DFT results

Measurements on Ti4AlN3 (P63/mmc) find a volume of 11.33 Å³/atom (diffraction). Ti₄AlN₃ MAX phase was studied in HSE06 hybrid DFT, where its volume equals 11 A^3/atom.
Within r2SCAN meta-GGA, WAs (Cmcm) is found to have a volume of 16 A^3/atom.
orthorhombic WMoC (#29) (uniaxially strained by +1.6% along [001]) was studied in r2SCAN meta-GGA, where its maximum first-shell C–neighbour separation r_max equals 2.135 angstrom and its mean transverse normal strain equals -0.451 %.
trigonal V₃NbHf₂N₆ (#156) (in the unit cell of Cr₃NbHf₂N₆) was studied in TM, where its density of electronic states g(E) within roughly 0.4 eV on either side of the Fermi level equals 0.591 states/eV per atom.
Within r2SCAN meta-GGA, trigonal Ni₈AuInSn₂ (#156) (under 4 GPa pressure) is found to have a density of electronic states g(E) within roughly 0.4 eV on either side of the Fermi level of 0.785 states/eV per atom.
Within DFT-LDA, tetragonal Li₈Pb (#139) is found to have a density of electronic states g(E) within roughly 0.2 eV on either side of the Fermi level of 0.389 states/eV per atom.
Within MVS, rhombohedral KRhSe₂ (#166) is found to have an orientationally averaged effective hole mass (harmonic average) of 1.302 m_e.
trigonal TiWAl₁₀ (#149) (under biaxial strain of +0.5% in the (0001) plane) was studied in DFT (PBEsol), where its calculated VBM–CBM gap equals 0.0 eV.
Experimentally, PbS (Fm-3m) has a refractive index of 3.88 (at 413.3 nm). PbS (Cmcm) was studied in mBJ, where its strong optical absorption onset E_onset at 10 μm⁻¹ equals 2.306 eV, its reflectivity at 589 nm equals 36.26 %, its refractive index at 589 nm equals 4.018, its refractive index at 193 nm equals 1.148 and its k (193 nm) equals 1.946.
Within MACE-MPA-0 (machine-learned potential), rhombohedral V₂Mo₃ (#166) is found to have a Voigt–Reuss–Hill shear modulus of 93.70 GPa, a Hill Young's modulus E_H of 252.9 GPa, an elastic stiffness c11 of 387.9 GPa, an elastic stiffness c12 of 204.7 GPa, an elastic stiffness c13 of 234.8 GPa and an elastic stiffness c33 of 398.1 GPa.
Pd5CuCd4 (P4/mmm) (+1.5% uniaxial strain along [110]) was studied in r2SCAN meta-GGA, where its volume equals 16 A^3/atom.
orthorhombic Sc₄P₂SbAsO₁₆ (#71) was studied in MS1, where its median energy of optical transitions equals 9.234 eV.